At the HSE06 hybrid DFT level, cubic ZrO₂ (Fm3̄m) shows a calculated band gap of 5.00 eV. Measurements on it find a band gap of 5.8 eV (cubic fluorite, indirect).
According to r2SCAN meta-GGA, tetragonal Mn₃Pt (P4̄m2) has a volume of 14.7 Å³ per atom. Experiment gives Mn3Pt (Pm-3m) a volume of 14.08 Å³/atom (diffraction).
According to DFT (PBEsol), trigonal ordered Hf₀.₅Zr₀.₅N (P3m1) has a lattice constant a of 3.141 Å, a lattice constant c of 21.66 Å, a density of 10.69 g/cm³, a mean distance to the nearest neighbour of 2.256 Å, a shortest distance from Hf to its first shell of neighbours of 2.243 Å and a longest distance from Hf to its first shell of neighbours of 2.261 Å.
At the HSEsol level, CdIn2Se4 (Ama2) shows a calculated band gap of 1.24 eV. Experiment gives CdIn2Se4 (phase not stated) a band gap of 1.55 eV (298 K).
At the DFT (PBEsol) level, a two-dimensional structure of ordered Hf₀.₇₅Ti₀.₂₅Se₂ (in-plane uniaxial ε = -0.5%, ⊥ shortest lattice translation) (remark: doubtful: the gap is so narrow that the bands may be crossed or inverted) shows a calculated band gap of 0.13 eV.
At the DFT (PBEsol) level, InAlSb2 (P3m1) (+0.5% biaxial strain in the (0001) plane) shows a lattice constant a of 4.492 Å, a lattice constant c of 7.345 Å, a density of 4.985 g/cm³, a mean distance to the nearest neighbour of 2.715 Å, a shortest distance from Sb to its first shell of neighbours of 2.677 Å and a longest distance from Sb to its first shell of neighbours of 2.825 Å.
At the HSE06 hybrid DFT level, rhombohedral ordered PbS₀.₅Se₀.₅ (R3̄m) (+1.5% equibiaxial strain in (0001)) shows a calculated band gap of 0.55 eV. Measurements on unstrained PbS0.5Se0.5 (alloy, Fm-3m) find a band gap of 0.33 eV (300 K).
According to HSE06@PBE, monoclinic ordered Ge₀.₂₅Si₀.₇₅O₂ (P2/m) ([100] axis strained uniaxially by -2.4%) has a calculated band gap of 6.05 eV.